Calculated properties

As measured, unstrained TiN (rock-salt (B1), Fm-3m) has a band gap of 0 eV (a metal, no gap). At the DFT (PBEsol) level, TiN [Fm-3m] (on the lattice of HfN) shows a calculated band gap of 0.0 eV.
At the DFT (PBE) level, orthorhombic TiZr2HfSe8 [Amm2, No. 38] shows a calculated band gap of 0.3 eV.
Experiment gives unstrained PbO (litharge (α, tetragonal), P4/nmm) a band gap of 1.9 eV. According to DFT-LDA, alpha-lead(II) oxide [P4/nmm, No. 129] (+1.5% biaxial strain parallel to (001)) has a calculated band gap of 1.1 eV.
According to mBJ, tetragonal TiSn2SiO8 [I-4m2, No. 119] has a calculated band gap of 3.9 eV.
According to HSE06@PBE, β-germanium nitride [P63/m, No. 176] (initialized in the P63 phase) has a calculated band gap of 3.3 eV.
According to rev-vdW-DF2, FeCoPtNi [Pmmm] has a calculated band gap of 0.0 eV.
At the DFT (PBEsol) level, trigonal TiSiC2 [P3m1, No. 156] (P3m1-ordered, unlike-pair fraction 38%) shows a calculated band gap of 1.1 eV.
At the AM05 level, tetragonal NbScCa2O6 [P4/mmm, No. 123] (at the lattice parameters of Pb2ScNbO6) shows a calculated band gap of 1.4 eV.
At the PBE0@PBE level, Cd2SeS [P-4m2] shows a calculated band gap of 2.4 eV.
According to DFT-LDA, tetragonal AlAuNa2Cl6 [P4/mmm, No. 123] has a calculated band gap of 0.0 eV.
At the DFT (PBEsol) level, rhombohedral InBa2SbO6 [R-3, No. 148] (remark: doubtful) shows a calculated band gap of 0.8 eV.
According to DFT (PBEsol), monoclinic GeC3Si6 [Cm, No. 8] (+2% biaxial strain parallel to (001)) has a calculated band gap of 0.0 eV.
At the SCAN level, cubic perovskite lead zirconate (external pressure of 8 GPa) shows a calculated band gap of 2.8 eV.
According to GW (G₀W₀@PBE), rhombohedral YLiPCl [R3m, No. 160] has a calculated band gap of 2.8 eV.
At the HSE06 hybrid DFT level, rhombohedral GaMn3Li2O8 [R-3m, No. 166] (external pressure of 16 GPa) shows a calculated band gap of 0.0 eV.
According to SCAN, Li2CoRhO4 [C2/m] (-1% biaxial strain in the (100) plane) has a calculated band gap of 1.8 eV.
Experimentally, KTaO3 (Pm-3m) has a band gap of 3.5 eV (n-type). At the WC level, KTaO3 [Pm-3m] (-1.5% uniaxial strain along [110]) shows a calculated band gap of 2.1 eV.
According to HSE06@PBE, monoclinic Ga2In4P3As3 [Cm, No. 8] has a calculated band gap of 0.9 eV.
At the RPBE level, monoclinic NbRuSr2O6 [C2/m, No. 12] (-1.6% biaxial strain parallel to (001)) shows a calculated band gap of 0.0 eV.
At the r2SCAN meta-GGA level, rhombohedral InScN2 [R-3m, No. 166] shows a calculated band gap of 2.3 eV.
Measurements on NaNbO3 (Pm-3m) find a band gap of 3.29 eV (cubic perovskite). At the vdW-DF-C09 level, cubic sodium niobate shows a calculated band gap of 1.5 eV.
According to DFT (PBE), rhombohedral CdGaInO4 [R3m, No. 160] (at the lattice parameters of InGaZnO4) has a calculated band gap of 0.9 eV.
According to HSEsol, AgCuCl2 [P3m1] (at 6 GPa) has a calculated band gap of 2.0 eV.
According to HSEsol, monoclinic Al4P2AsSb [Pm, No. 6] has a calculated band gap of 1.3 eV.
At the revTPSS level, trigonal LuYO3 [P3m1, No. 156] (biaxially strained by +3.6% in the (0001) plane, cell otherwise fixed) shows a calculated band gap of 3.9 eV.
According to revPBE, TiPdSi2 [P21/m] (-0.8% biaxial strain in the (100) plane) has a calculated band gap of 0.0 eV.
When unstrained SiC (β (cubic, 3C), F-43m) is measured, the band gap is 2.3 eV. At the GW (G₀W₀@PBE) level, 3C-silicon carbide (+2% biaxial strain parallel to (111)) shows a calculated band gap of 2.0 eV.
According to revPBE, PtNi3Al4 [P4/mmm] has a calculated band gap of 0.0 eV.
According to DFT (PBEsol), trigonal Zn3Mg3S5Se [P3m1, No. 156] has a calculated band gap of 0.2 eV.
In experiments on unstrained GeSe (Pnma), the band gap is 1.0 eV (single crystal, optical absorption). At the GW (G₀W₀@PBE) level, rhombohedral germanium selenide (-1% biaxial strain parallel to (0001)) (remark: doubtful: the step to a band edge, which was taken from another method's bands, may not hold here) shows a calculated band gap of 0.2 eV.
At the WC level, hexagonal ZrCo6SiGe5 [P6mm, No. 183] (external pressure of 10 GPa) shows a calculated band gap of 0.0 eV.
At the HSE06 hybrid DFT level, cubic perovskite BaGeO3 [Pm-3m] shows a calculated band gap of 0.4 eV.